First-principles data

crystal	symmetry	case	expt.	method	remark	highest Γ-point phonon frequency [1/cm]
Ag2ZnSiO4	Pc	-	-	PBEsol	without LO-TO splitting	900
orthorhombic B$_4$P$_2$AsSb	Pmm2, orthorhombic	pressure: 10 GPa	-	r²SCAN	without LO-TO splitting	793
1T-HfS$_2$	-	pressure: 2 GPa	HfS2 (P-3m1) at ambient pressure: highest zone-centre phonon = 338 cm⁻¹ (Raman at room temperature)	r2SCAN+D3(BJ)	without LO-TO splitting	348
cubic NaAg$_3$ZrSe$_4$	P$\bar{4}$3m, cubic	(111) in-plane biaxial strain of -1%	-	r²SCAN	without LO-TO splitting	270
tetragonal PrAgGa$_2$Al	I$\bar{4}$m2, tetragonal	-	-	PET-OMat-S (machine-learned potential)	without LO-TO splitting	250
orthorhombic BeZn$_2$S$_3$	Imm2, orthorhombic	-	-	LDA	without LO-TO splitting	559
PbO	Pnma	-2% biaxial strain in the (100) plane	-	rVV10	without LO-TO splitting	470
hexagonal Ba$_2$CaCl$_6$	P$\bar{6}$2m, hexagonal	-	-	r²SCAN	without LO-TO splitting	237
tetragonal Rb$_6$Au$_4$BrCl	I4/mmm, tetragonal	with the lattice vectors of Cs$_6$Au$_4$BrCl	-	r²SCAN	without LO-TO splitting	94
vacancy-ordered double perovskite Cs2ZrBr6	Fm-3m	-	-	rev-vdW-DF2	without LO-TO splitting	224
In3Al4Sb7	R3m	-	-	PET-OMat-S (machine-learned potential)	without LO-TO splitting	307
CsNaMoCl6	P312	-2.4% biaxial strain in the (0001) plane	-	r²SCAN	without LO-TO splitting	327
tetragonal YAg$_2$Zn$_2$	I4/mmm, tetragonal	(110) in-plane biaxial strain of +2.4%	-	r²SCAN	without LO-TO splitting	211
SnPbSe2	P63mc	-	-	r2SCAN+rVV10	without LO-TO splitting	210
orthorhombic Si$_4$C$_3$Ge	Pmm2, orthorhombic	(001) in-plane biaxial strain of +2%	-	r²SCAN	without LO-TO splitting	775
A15 Ta$_3$Au	Pm$\bar{3}$n, cubic	-	-	MACE-MPA-0 (machine-learned potential)	without LO-TO splitting	88
hexagonal Sr$_2$Cu$_2$SiGe	P$\bar{6}$m2, hexagonal	-	-	SevenNet-0 (machine-learned potential)	without LO-TO splitting	261
Sn5SSeTe3	Cm	-	-	PET-MAD-S 1.6 (machine-learned potential)	without LO-TO splitting	203
half-Heusler TaIrGe	-	-	-	HSE06	without LO-TO splitting	215
hexagonal CaAg$_3$Si$_2$	P6/mmm, hexagonal	-	-	PET-OMat-S (machine-learned potential)	without LO-TO splitting	256
trigonal BiGaSO$_6$	P312, trigonal	-	-	r2SCAN+D3(BJ)	without LO-TO splitting	760
tetragonal AlGe$_2$Sb	I$\bar{4}$2d, tetragonal	-	-	PBEsol	without LO-TO splitting	362
tetragonal NaMgTlF$_4$	I4mm, tetragonal	-	-	PBEsol	without LO-TO splitting	501
cubic IrRhZnAl	F$\bar{4}$3m, cubic	(110) in-plane biaxial strain of -1.6%	-	r²SCAN	without LO-TO splitting	343
cubic Cr$_8$N	Fm$\bar{3}$m, cubic	-	-	MACE-MPA-0 (machine-learned potential)	without LO-TO splitting	615
trigonal Be$_3$Zn$_5$S$_8$	P3m1, trigonal	-	-	r²SCAN	without LO-TO splitting	630
LuZnGa2	P4/mmm	-	-	HSE06	without LO-TO splitting	186
rhombohedral Mo$_2$Ru$_4$AgAl	R$\bar{3}$m, rhombohedral	uniaxial strain ∥ [0001]: -3.6%	-	PET-OMat-S (machine-learned potential)	without LO-TO splitting	394
orthorhombic NaBiHf$_2$O$_6$	Imm2, orthorhombic	uniaxial strain ∥ [001]: -1%	-	HSE06	without LO-TO splitting	806
tetragonal CaTiPt$_2$Al	I$\bar{4}$m2, tetragonal	-	-	HISS	without LO-TO splitting	338
monoclinic Mg$_3$Te$_2$S	Cc, monoclinic	(001) in-plane biaxial strain of +1.5%	-	r²SCAN	without LO-TO splitting	307
monoclinic CsNaIn$_2$O$_2$	Cm, monoclinic	-	-	MACE-MPA-0 (machine-learned potential)	without LO-TO splitting	335